Ir$_{3}$Sc, (111)-oriented film, roughly 9 Å in thickness, outermost Sc sites occupied by Ti
functional: DFT-r2SCAN
mean density of states in a window of roughly ±0.2 eV centred on E$_{F}$: 1.073 states/eV per atom

GaInSe$_{2}$ (R3m)
functional: PBE+D3(BJ)
hole eff. mass (directional harmonic avg.): 0.121 m_0

monoclinic In₃TeSeS (Cm, No. 8), 2D sheet, N = 2 layers
functional: PBE+D3(BJ)
theoretical E$_{g}$: 0.99 eV

aluminum chloride oxide (AlOCl) (Pmmn)
functional: PET-OMAD-S+D3(BJ) (machine-learned potential)
V/N: 14.4 Å³ per atom
measured: volume = 16.71 Å³/atom (diffraction)

Ba (Im-3m), Cs substituting for Ba, 1 in 32
functional: MACE-MPA-0 (machine-learned potential)
ΔE$_{sub}$: 0.62 eV

BiSbOS$_{2}$, freestanding sheet
functional: DFT-r2SCAN
remark: doubtful
VBM depth below vacuum: 5.01 eV

phenacite-type trigermanium tetranitride, neutral V$_{\mathrm{N}}$ center (site 2 of 2), 28-site supercell
functional: DFT-PBEsol
remark: doubtful
total magnetic moment per cell: 0.389 μB
highest spin moment of any atom: 0.024 μB

RuCuAl (F-43m), Ga substituting for Al, 1 in 8
functional: DFT-PBEsol
ΔE$_{sub}$: 0.28 eV

NiSi2 (Fm-3m)
functional: RPBE
remark: doubtful: it includes the strain energy of another functional's geometry
formation energy from the elements: -0.29 eV atom⁻¹
measured: formation enthalpy = -92.9 kJ/mol (298 K)

Cd$_{2}$SeTe(11-20) slab (P3m1), 4.4 Å thin film
functional: DFT-PBEsol
E$_{vac}$ − E$_{CBM}$: 3.52 eV

TiN (I4/mmm), Mo substituting for Ti, under +2.25% of biaxial strain in the (001) plane, 1 in 16
functional: DFT-PBE
mean density of states in a window of roughly ±0.4 eV centred on E$_{F}$: 0.458 states/eV per atom

WNbS$_{2}$Te$_{2}$ (P-6m2), neutral Te$_{\mathrm{i}}$ center, 24-site supercell
functional: optB88-vdW
mean density of states in a window of roughly ±0.4 eV centred on E$_{F}$: 0.424 states/eV per atom

ordered Zr₀.₅Ti₀.₅PCl (No. 6)
functional: r²SCAN+D3(BJ)
mean interlayer d-spacing: 5.981 angstrom

Pd$_{2}$NiCo$_{3}$Fe$_{3}$(10-10) slab (P31m), 7.7 Å thin film
functional: PET-OMat-S (machine-learned potential)
surface energy σ: 1.91 J/m^2

TeSe (P4/mmm)
functional: PBE+D4
formation energy from the elements: 0.01 eV atom⁻¹

Ga$_{3}$Nb$_{2}$Hf$_{3}$ (P6$_{3}$/mcm), neutral Hf$_{\mathrm{Nb}}$ center, pure-element reservoirs, 32-atom supercell
functional: DFT-PBE
remark: doubtful: it includes the strain energy of another functional's geometry
E$_{form}$: 0.38 eV